Calculated properties

Compound  Symmetry  Case  Method  Remark  Result  measured
orthorhombic ZrTiTaVN2  Pmm2  m/n superlattice, m = 1, n = 1  DFT (PBEsol)  -  E_form -1.26 eV/atom  -
rock-salt InAs  Fm-3m  -  DFT (r2SCAN)  -  E_form -0.16 eV/atom  InAs (F-43m): formation enthalpy = -58.6 kJ/mol (298 K)
trigonal K6OSe2  P-3m1  -  DFT (LDA)  -  photon energy at which the absorption coefficient reaches 10 μm⁻¹ 2.754 eV; R(589 nm) 16.11 %; n(589 nm) 2.323; Im(ñ) at 589 nm 0.186; n(193 nm) 0.965; Im(ñ) at 193 nm 1.235  -
monoclinic CoIrNiPtCu6  Pm  m/n superlattice, m = 1, n = 1  DFT (PBEsol)  -  magnetic moment per atom 0.15 μB per atom  -
orthorhombic ZrNbFe  Pmmn  m/n superlattice, m = 2, n = 2  DFT (PBEsol)  -  density of states N(E) averaged over approximately E_F ± 0.4 eV 0.898 states/eV per atom; spin polarization ratio near the Fermi energy 1.59 %; maximum local spin moment 0.913 μB; E_MCA (positive: easy axis, negative: easy plane) 0.010 meV atom⁻¹; magnetocrystalline anisotropy energy density (positive for an easy axis) 0.103 MJ/m³; orbital magnetic moment of the most magnetic element 0.020 μB  -
LiPdAu  Imma  1 + 1 superlattice  DFT (LDA)  -  density of states N(E) averaged over approximately E_F ± 0.4 eV 0.375 states/eV per atom  -
orthorhombic Cr2NiB2  Immm  -  DFT (r2SCAN)  -  mass per unit volume 7.058 g/cm3; average distance from each atom to its closest neighbor 1.965 angstrom; cell parameter a 3.029 angstrom; cell length b 4.349 angstrom; cell length c 6.581 angstrom; average distance from Ni to its 4 nearest neighbors 2.001 angstrom  -
NbPd2  Immm  -  DFT (LDA)  -  E_form -0.49 eV/atom  -
A15 V3Al  -  -  DFT (r2SCAN)  -  density of states N(E) averaged over approximately E_F ± 0.4 eV 1.424 states/eV per atom  -
rhombohedral Ta3W3Au2  R32  m/n superlattice, m = 1, n = 1  PET-OMAD-S (machine-learned potential)  -  elastic-constant Debye temperature T_D 240.6 K  -
Zr2Ti2Mn3Rh  P4mm  2 + 2 superlattice  DFT (LDA)  -  density of states N(E) averaged over approximately E_F ± 0.4 eV 1.127 states/eV per atom; spin polarization ratio near the Fermi energy -31.06 %  -
monoclinic PdCuTe2Se2  P2/m  m/n superlattice, m = 3, n = 3  DFT (r2SCAN)  -  density of states N(E) averaged over approximately E_F ± 0.4 eV 0.532 states/eV per atom  -
BaAg2SbAs  I4mm  1 + 1 superlattice  HSE12s  -  density of states N(E) averaged over approximately E_F ± 0.4 eV 0.280 states/eV per atom  -
orthorhombic Sr2CaMgPb2  Pmc2_1  m/n superlattice, m = 1, n = 1  DFT (r2SCAN)  -  E_form -0.68 eV/atom  -
tetragonal Ba2Au3Al4As  P-4m2  -  hybrid DFT (HSE06)  -  volume per atom 22.7 Å^3/atom  -
tetragonal LaRhBC  P4/nmm  -  PET-OMAD-S (machine-learned potential)  -  maximum phonon frequency at Γ (simulation cell) 992.4 cm^-1  -
hexagonal Ag2B  P6_3/mmc  -  hybrid DFT (HSE06)  -  calculated bandgap energy 0.00 eV  -
monoclinic Ba2Sr2SbBiO  Cm  m/n superlattice, m = 2, n = 2  hybrid DFT (HSE06)  -  E_form -1.65 eV/atom  -
trigonal Li2LaYCu4P4  P-3m1  m/n superlattice, m = 2, n = 2  DFT (r2SCAN)  -  mass per unit volume 5.515 g/cm3; average distance from each atom to its closest neighbor 2.485 angstrom; cell parameter a 4.003 angstrom; cell length c 26.90 angstrom; average distance from Y to its 14 nearest neighbors 3.068 angstrom; average distance from La to its 14 nearest neighbors 3.196 angstrom  -
tetragonal W2RhAg  P4/mmm  -  RPA@r2SCAN  -  E_form 0.41 eV/atom  -
tetragonal Mo2Ag2CuAl3  P4mm  -  PET-MAD-S 1.6 (machine-learned potential)  -  Voigt–Reuss–Hill shear modulus 48.33 GPa; aggregate Young's modulus Y (VRH) 130.9 GPa; single-crystal elastic constant C11 197.5 GPa; single-crystal elastic constant C12 147.3 GPa; single-crystal elastic constant C13 109.4 GPa; single-crystal elastic constant C33 221.4 GPa  -
tetragonal ordered K0.5Na0.5NbO3  P4mm  m/n superlattice, m = 1, n = 1  DFT (PBEsol)  -  volume per atom 12.6 Å^3/atom  -
orthorhombic TaNb2SiGe  Cmmm  m/n superlattice, m = 2, n = 2  DFT (r2SCAN)  -  calculated bandgap energy 0.00 eV  -
Hf2RuRh  P4/mmm  2 + 2 superlattice  DFT (r2SCAN)  -  E_form -0.90 eV/atom  -
orthorhombic Nb5RuSiGe  Pmm2  m/n superlattice, m = 1, n = 1  MS-B86bl  doubtful: it includes the strain energy of another functional's geometry  E_form -0.45 eV/atom  -
hexagonal SrNiS3  P6_3/mmc  -  PET-OMat-S (machine-learned potential)  -  E_form -0.85 eV/atom  -
orthorhombic CoNiPt2  Pmmm  m/n superlattice, m = 1, n = 1  PBEsol+DMFT  -  calculated bandgap energy 0.00 eV  -
tetragonal ordered PtPdSi0.5Ge0.5  P4/nmm  m/n superlattice, m = 2, n = 2  DFT (r2SCAN)  -  volume per atom 15.5 Å^3/atom  -
TmPtSb  F-43m  -  DFT (r2SCAN)  -  volume per atom 23.5 Å^3/atom  -
zinc-blende cadmium selenide  F-43m  -  Stillinger-Weber (force field)  -  volume per atom 27.7 Å^3/atom  CdSe (P63mc): volume = 28.05 Å³/atom (diffraction)
rhombohedral Mo2Ni3Pt3  R-3m  m/n superlattice, m = 1, n = 1  rev-vdW-DF2  doubtful  magnetic moment per atom 0.21 μB per atom  -
tetragonal LaYAl2O6  P4/mmm  m/n superlattice, m = 1, n = 1  hybrid DFT (HSE06)  -  mass per unit volume 6.062 g/cm3; average distance from each atom to its closest neighbor 2.006 angstrom; cell parameter a 3.727 angstrom; cell length c 7.451 angstrom; average distance from La to its 12 nearest neighbors 2.660 angstrom; average distance from Y to its 12 nearest neighbors 2.610 angstrom  -